crystal	symmetry	system	functional	remark	result	observed
Mg5ZnO6	C2/m, No. 12	neutral Mg vacancy defect (site 2 of 3), 36 atoms per supercell	DFT (PBE)	-	net spin magnetic moment per cell 2 μ_B; highest spin magnetic moment among all atomic sites 0.247 μ_B	-
3R-MoS2	-	nanosheet, N = 2 layers	r2SCAN+rVV10	-	directionally averaged hole effective mass (harmonic mean) 0.928 mₑ	-
CuAl5	-	(001)-oriented slab, ~13 Å thick ({111} of the parent cubic lattice), outermost Al replaced by Ga	DFT (PBEsol)	doubtful	near-Fermi-level density of states (DOS, window half-width ≈ 0.2 eV) 0.339 states/eV per atom	-
SnGe10Si	Pm, No. 6	neutral Ge vacancy defect (site 10 of 10), 24-site supercell, all Δμ = 0 relative to the elemental phases	r2SCAN meta-GGA	doubtful: it includes the strain energy of another functional's geometry	formation enthalpy 1.98 eV	-
fluorite-type CoSi2(111) surface	-	12.3-Å-thick slab	revPBE	-	near-Fermi-level density of states (DOS, window half-width ≈ 0.2 eV) 0.514 states/eV per atom	-
ordered CdS0.6Se0.4(11-20) surface	R3m, No. 160	4.3-Å-thick slab	DFT (PBE)	-	surface energy σ 0.24 J/m²	-
MgZnF4	Cmmm	-	DFT-LDA	-	formation enthalpy -3.13 eV atom⁻¹	-
SrMgSe2	P4/mmm, No. 123	-	revTPSS	-	electron band mass 0.14 mₑ	-
SrCaSTe	R3m	(11-20) surface, 4.4 Å film	PW91	doubtful: it includes the strain energy of another functional's geometry	surface energy σ 0.56 J/m²	-
LuScSi2O7	C2, No. 5	substitutional Cd on the Sc site, 1 of 4 replaced	DFT (PBEsol)	doubtful: a missing or small moment may come from starting with too little spin, or none	net spin magnetic moment per cell 0.000 μ_B; highest spin magnetic moment among all atomic sites 0.000 μ_B	-
rock-salt TiN	Fm-3m	(001) surface, 4.2 Å film	DFT-LDA	-	near-Fermi-level density of states (DOS, window half-width ≈ 0.2 eV) 0.507 states/eV per atom	-
MgPdO2(10-10) surface	R-3m, No. 166	5.3-Å-thick slab	DFT (PBEsol)	-	surface energy σ 0.74 J/m²	-
Pb4HfZr3O12	I4mm	-	DFT (PBEsol)	-	formation enthalpy -2.58 eV atom⁻¹	-
Ag2CuSn	P2_1/m, No. 11	-	r2SCAN meta-GGA	-	near-Fermi-level density of states (DOS, window half-width ≈ 0.2 eV) 0.236 states/eV per atom	-
4H-SiC	P6_3mc, No. 186	substitutional P on the C site (site 2 of 2), 1 of 16 replaced	DFT-LDA	doubtful: it includes the strain energy of another functional's geometry	ΔE_sub 2.72 eV	-
ordered Zr1.5Ti0.5N(010) surface	Amm2, No. 38	11.5-Å-thick slab	r2SCAN meta-GGA	-	near-Fermi-level density of states (DOS, window half-width ≈ 0.2 eV) 0.751 states/eV per atom	-
MnBiSbTe4	R3m, No. 160	nanosheet, 1-layer-thick film	DFT-LDA	-	CBM depth below vacuum 4.20 eV	-
ordered Na0.5Li0.5NbO3	R3, No. 146	-	DFT (PBE)	-	atomic volume 12.4 Å³ per atom	-
IrPd2NiGe2(001) surface	P-4m2, No. 115	6.4-Å-thick slab	DFT (PBE)	-	mean nearest-neighbour distance 2.572 Å; slab thickness between the outermost nuclei 4.314 Å; closest atom–atom distance 2.519 Å	-
bcc Ta(110) surface	-	13.9-Å-thick slab	r2SCAN+rVV10	-	near-Fermi-level density of states (DOS, window half-width ≈ 0.2 eV) 1.222 states/eV per atom	-
MgO	Fm-3m, No. 225	-	WC	-	atomic volume 9.6 Å³ per atom	volume = 9.34 Å³/atom (300 K, diffraction)
In5SbPAs3	P1	-	DFT (PBEsol)	-	crystal density 5.477 g/cm³; mean nearest-neighbour distance 2.615 Å; average distance from P to its 4 nearest neighbors 2.564 Å; average distance from Sb to its 4 nearest neighbors 2.797 Å	-
MoNbSe4	P-6m2	W substituting for Mo, 1 in 4	DFT (PBE)	-	near-Fermi-level density of states (DOS, window half-width ≈ 0.4 eV) 0.400 states/eV per atom	-
TiS2	I4_1/amd, No. 141	substitutional vanadium on the Ti site, 1 of 8 replaced	DFT (PBEsol)	-	a-axis lattice constant 6.759 Å; unit cell dimension c 9.501 Å; mean distance between the dopant and its 6 nearest neighbours 2.349 Å; relative change in volume per atom -2.365 %	-
VSnSe4	C2/m, No. 12	nanosheet, N = 2 layers	DFT-LDA	-	magnetic moment per atom 0.00 μB per atom	-
W2B	I4/mcm, No. 140	-	r2SCAN meta-GGA	-	near-Fermi-level density of states (DOS, window half-width ≈ 0.4 eV) 0.505 states/eV per atom	-
Cd2MgS3	P3m1, No. 156	substitutional P on the S site (next to 1 Cd and 3 Mg), 1 of 12 replaced	DFT (PBEsol)	-	a-axis lattice constant 4.084 Å; unit cell dimension c 10.05 Å; mean distance between the dopant and its 4 nearest neighbours 2.517 Å; relative change in volume per atom 0.696 %	-
face-centered cubic Ru	-	neutral vacancy, 27-site supercell, all Δμ = 0 relative to the elemental phases	GFN1-xTB (tight binding)	-	formation enthalpy 0.67 eV	-
tetragonal LaC2	-	substitutional S on the C site, 1 of 16 replaced	SevenNet-0 (machine-learned potential)	-	ΔE_sub -1.12 eV	-
ordered CdSe0.5Te0.5(11-20) surface	P3m1, No. 156	6.6-Å-thick slab	HSEsol	-	theoretical direct band gap 2.569 eV	-
ordered InSe0.75S0.25	Cm, No. 8	nanosheet, N = 2 layers	PBEsol+D3(BJ)	doubtful	CBM depth below vacuum 4.74 eV	-
edgarbaileyite (Hg6Si2O7)	-	substitutional Zn on the Hg site (site 2 of 2), 1 of 12 replaced	PET-OMat-S (machine-learned potential)	-	ΔE_sub -0.89 eV	-